First-principles data

[r²SCAN] orthorhombic PdCo5Ti6 (Immm, no. 71): mean atomic volume = 13.8 Å³/atom
[MACE-MPA-0 (machine-learned potential)] rhombohedral FeGa2BiO6 (R3, no. 146) (remark: not the ground state): mean atomic volume = 11.6 Å³/atom
[HSE] hexagonal Mn6ZrGe6 (P6/mmm, no. 191), spins 120° order (remark: doubtful): mean atomic volume = 16.5 Å³/atom [lab value: Mn6ZrGe6 (P6/mmm): volume = 14.27 Å³/atom (diffraction)]
[r²SCAN] CdGa3 (Cmmm): mean atomic volume = 19.1 Å³/atom
[r²SCAN] tetragonal Al3NiPt2 (P-4m2, no. 115), at 4 GPa: mean atomic volume = 16.0 Å³/atom
[SevenNet-l3i5 (machine-learned potential)] tetragonal AlNa2H5 (P4/mmm, no. 123): mean atomic volume = 12.1 Å³/atom
[GFN1-xTB (tight binding)] rhombohedral Ti2S3 (R-3, no. 148), -1.5% uniaxial strain along [11-20] (remark: doubtful: it relaxed to a cell whose proportions differ from the given one's by over 8%): mean atomic volume = 17.7 Å³/atom
[r²SCAN] Mn2Co3NiAu2N (Fmm2), -0.75% biaxial strain in the (001) plane: mean atomic volume = 12.2 Å³/atom
[r²SCAN] BaNi4InO7 (F-43m), spins parallel: mean atomic volume = 12.7 Å³/atom
[GGA-PBEsol] tetragonal PtEuGe3 (I4mm, no. 107): mean atomic volume = 19.6 Å³/atom [lab value: volume = 20.05 Å³/atom (293 K, diffraction)]
[MACE-MPA-0 (machine-learned potential)] cubic Sc2O3: mean atomic volume = 12.2 Å³/atom [lab value: volume = 11.96 Å³/atom (diffraction)]
[r²SCAN] trigonal TaTlCsCl6 (P3m1, no. 156): mean atomic volume = 29.2 Å³/atom
[r2SCAN+D3(BJ)] hexagonal ordered W0.5Mo0.5Se2 (P-6m2, no. 187), P-6m2 order with 50% unlike pairs: mean atomic volume = 20.5 Å³/atom
[PET-OMat-S (machine-learned potential)] V2Au (C2/m): mean atomic volume = 14.9 Å³/atom
[SevenNet-0 (machine-learned potential)] tetragonal CuNi2Zr (I4/mmm, no. 139): mean atomic volume = 13.6 Å³/atom
[MACE-MPA-0 (machine-learned potential)] cubic Ag7Cu (Fm-3m, no. 225): mean atomic volume = 17.4 Å³/atom